PBEsol run on CoCu5 intermetallic (P4/mmm), lattice parameters set to CoPt5 values finished: lowest zone-center optical phonon frequency (negative if imaginary) = 52.19 cm-1
HSE06 run on ordered BeZn1.5Cd0.5Se2Te (P1) finished: calculated band gap = 2.42 eV
vdW-DF2 run on Ti3Rh2Ag intermetallic (P4/mmm) finished: spin polarization P close to the Fermi level = 2.14 %, largest single-site spin moment (m_max) = 0.449 μ_B
PBEsol run on AlGaTe3 (Cc), -1% biaxial strain in the (100) plane finished: strain energy per atom = 1.306 meV per atom, average in-plane stress (tensile positive) = -0.701 GPa
HSE06 run on barium zirconium oxide (BaZrO3) (C2221), lattice parameters set to BaTiO3 values finished: calculated band gap = 4.65 eV; vs lab value: unstrained BaZrO3 (cubic perovskite, Pm-3m): band gap 5.3 eV
HSE06 run on Sc6Sn2SiTe3 (C2/m), 0.5 GPa finished: calculated band gap = 0.00 eV
r²SCAN run on SrNbNO2 (Ima2) finished: D_calc = 5.710 g/cm^3, average nearest-neighbour interatomic distance = 2.106 Å, unit cell dimension a = 5.705 Å, unit cell dimension b = 5.731 Å, unit cell dimension c = 8.060 Å, average Nb-site bond length (6 nearest neighbors) = 2.041 Å
HSE06 run on La6Sn2ON (Fm-3m) finished: bulk modulus K = 75 GPa
HSE06+D3 run on ScBrI2 (C2/m), 6 GPa finished: V/N = 29.2 Å^3/atom
HSE06 run on WNbMo4 intermetallic (P-3m1) finished: V/N = 15.8 Å^3/atom
HSE06 run on AgRu2 intermetallic (I4/mcm) (remark: doubtful: it includes the strain energy of another functional's geometry) finished: formation energy per atom = 1.00 eV/atom
PBEsol run on theta-MnN, under biaxial strain of +1.6% in the (001) plane finished: density of states within about 0.4 eV of the Fermi energy = 0.500 states/eV per atom, frequency of the highest optical mode at Γ in the computed cell = 541.6 cm-1, largest single-site spin moment (m_max) = 2.818 μ_B, strain energy per atom = 6.714 meV per atom, average in-plane stress (tensile positive) = 7.437 GPa; vs lab value: unstrained MnN (theta-MnN, tetragonally distorted NaCl type, I4/mmm): ordered moment 3.3 μB (for Mn, 300 K, neutron powder diffraction)